We ran PBE on a film with its surfaces parallel to the (11$\bar{2}$0) planes of Mo1 N1 (thickness ≈ 7 Å, Nb substituted for the outermost Mo) and found that its density of states at the Fermi level is 0.556 states/eV per atom.
When Hf substituting for Th in ThB6 (Pm-3m) (1 in 4) is calculated with r2SCAN, the lattice constant a is 4.109 Å, the mean distance from the doped site to its 24 nearest neighbours is 3.090 Å and the change in volume per atom is 0.048 %.
When Cu4 Fe2 Ni1 Pt1 (Amm2, no. 38) is calculated with revTPSS, the magnetic moment is 0.87 μB/atom.
When neutral antisite Sb on the Te sublattice (Sb$_{Te}$) (site 3 of 6) in a sheet of Bi1 Sb3 Te6 (20-site supercell) is calculated with BLYP, the work function is 4.64 eV.
When a Pt dopant on a Ni site (Pt$_{Ni}$) in tetrataenite (NiFe) (doped with 25% platinum and biaxially strained by +0.75% in the (001) plane) is calculated with PBEsol, the lattice constant a is 2.502 Å, the lattice constant c is 3.648 Å, the mean distance from the doped site to its 12 nearest neighbours is 2.528 Å and the change in volume per atom is 4.710 %.
We ran PBE on a neutral Zn-site vacancy (V$_{Zn}$) (site 2 of 2) in Mg1 O2 Zn1 (P3m1, no. 156) (32-site supercell) and found that its mean outward shift of the defect site's first shell of neighbours is 0.200 Å and its largest shift of a host atom is 0.324 Å.
When Al1 Ga2 In2 P5 (Cm, no. 8) is calculated with RPBE, the calculated widest gap near the Fermi level is 1.087 eV and the calculated gap between filled and empty levels is 1.087 eV.
We ran r2SCAN on the (010) surface of HfSiO4 (Cmmm) (6.6 Å film) and found that its mean distance to the nearest neighbour is 1.816 Å, its distance between the film's outermost nuclei is 5.839 Å and its shortest distance between two atoms is 1.717 Å.
When M'-type YTaO$_{4}$ is calculated with PBEsol, the calculated smallest direct gap is 4.426 eV. Experimentally, YTaO4 (C2/c) has an optical gap of 5.0 eV (single crystal, absorption edge from Tauc plots of polarized transmittance).
We ran PBE+rVV10L on a (001) slab of Ru1 S2 (Pnnm, no. 58) (19.8 Å thin film) and found that its ionization potential is 4.96 eV.
When the (001) surface of rock-salt PbS (Fm-3m) (11.7 Å film) is calculated with PBE, the calculated band gap is 1.19 eV. When bulk PbS (galena, Fm-3m) is measured, the band gap is 0.4 eV.
We ran MACE-MPA-0+D3(BJ) (machine-learned potential) on a (010) slab of baddeleyite-type TaNO (10.1 Å thin film) and found that its surface energy is 3.07 J/m2.
We ran optB88-vdW on RbNa (Pm-3m) (remark: doubtful) and found that its energy of mixing from Rb and Na in the Im-3m structure is -23.57 meV/atom.
When Al1 B1 N2 (Pmn2$_{1}$, no. 31) is calculated with PBEsol, the volume is 8.0 Å³/atom.
When a neutral O-site vacancy (V$_{O}$) (next to 2 Zr) in Ba2 Hf1 O6 Zr1 (P4/mmm, no. 123) (30-atom supercell, elemental reference states) is calculated with LAK (remark: doubtful: it includes the strain energy of another functional's geometry), the formation energy is 7.08 eV.
When a 2D sheet of α-SnO (P4/nmm, no. 129) (N = 2 layers) is calculated with rev-vdW-DF2, the ionization potential is 4.77 eV. In the lab, SnO (P4/nmm) shows an ionisation energy of 4.65 eV (film, p-type, measured in air, photoelectron spectroscopy in air).